DFT results

Ga2TeSe [R3m] by PBE+D3(BJ) → formation energy from the elements -0.41 eV per atom
CdSnSiGeO7 [P1] by PBE+D3(BJ) (remark: doubtful: it includes the strain energy of another functional's geometry) → formation energy from the elements -1.87 eV per atom
SnSiGeC3 [Cm] by SevenNet-0 (machine-learned potential) → formation energy from the elements 0.40 eV per atom
MgGeN2 [P3m1] by PBEsol (remark: doubtful) → formation energy from the elements -0.45 eV per atom
TlIn2SbS4 [I-42m] by PET-MAD-S 1.6 (machine-learned potential) → formation energy from the elements -0.31 eV per atom
Ga3AsSb2 [Cmc21] by MACE-MPA-0 (machine-learned potential) → formation energy from the elements -0.21 eV per atom
CsI3 [Pnma] by optB88-vdW → formation energy from the elements -1.29 eV per atom [measured: formation enthalpy = -361.9 kJ/mol, or -0.9377 eV/atom (298.15 K, National Bureau of Standards evaluation of measurements)]
In4HfGeSi2O14 [Cm] by r²SCAN → formation energy from the elements -2.42 eV per atom